First-principles data

Y6AgSe4 (space group Cmcm) by r2SCAN+rVV10 => plasma energy 2.44 eV, v_F,rms 3.24 ×10⁵ m/s, ρ_0λ product 28.8 ×10⁻¹⁶ Ω m², lowest Drude plasma frequency 2.03 eV, max. plasma freq. 2.87 eV, resistivity–mean free path product along the best axis 21.7 ×10⁻¹⁶ Ω m²
CoICl (space group Pna21) by HSE => calculated band-gap energy 3.18 eV
anatase HfO2 by r²SCAN => bulk modulus divided by modulus of rigidity 3.95, longitudinal sound velocity 5.60 km/s, transverse sound velocity 2.43 km/s, Debye-averaged speed of sound 2.75 km/s, Debye temperature θ_D 340 K, minimum lattice thermal conductivity 1.0 W/(m K) [experiment: HfO2 (P21/c): Debye temperature 484 K (polycrystal, from elastic constants, from sonic-resonance elastic moduli)]
Nb4Co5Bi5 (space group I-4) by r²SCAN => atomic volume 19.4 Å³ per atom
Ti11O14 (space group P-1) by r2SCAN+U shifted to the HSE06 gap => long-wavelength index of refraction 3.75, high-frequency relative permittivity 14.0, n(589 nm) 2.58, optical birefringence (λ → ∞) 0.855, 589 nm birefringence 0.733, direct absorption onset at α = 1 μm⁻¹ 1.01 eV
Th7Fe3 (space group P63mc) by r²SCAN => worst-axis ρ_0λ 32.5 ×10⁻¹⁶ Ω m²
Zr2Ta3Ge4 (space group P21/c) by r²SCAN => formation enthalpy -0.68 eV per atom
base-centered orthorhombic (BCO) TiNi by r²SCAN => C11 222 GPa, C12 99.7 GPa, C13 142 GPa, C22 275 GPa, C23 143 GPa, C33 262 GPa
Ir3Zn (space group I4/mmm) by r²SCAN => avg. Bader vol. (Ir) 15.5 Å3, avg. Bader vol. (Zn) 9.3 Å3
La2MgRu2 (space group C2/c) by r²SCAN => shortest La–Ru bond length 2.45 Å, shortest Mg–Ru bond length 2.75 Å
YCoO3 (space group Pnma) by r2SCAN+U => slope of E_g versus pressure 5.9 meV/GPa, calculated slope of E_g versus the natural logarithm of volume -1.29 eV, calculated volume deformation potential of the minimum direct band gap -0.80 eV, K 219 GPa
LaRh6SiSb3 (space group P-6m2) by r²SCAN => DOS at the Fermi level 0.57 per eV per atom
Sc2Ir12Si7 (space group P-6) by r²SCAN => average Bader charge of Sc 1.74 e, average Bader charge of Ir -1.19 e, average Bader charge of Si 1.55 e
CaCu6Ga2 (space group P4/mmm) by r²SCAN => ε_1 at 633 nm -13, Im(ε) at 633 nm 11
HfPdPtZn (space group I-4m2) by r²SCAN => shortest Hf–Pd bond length 2.79 Å, shortest Hf–Pt bond length 2.79 Å, shortest Pd–Zn bond length 2.79 Å
CaYPtGa (space group Amm2) by r²SCAN => atomic volume 23.6 Å³ per atom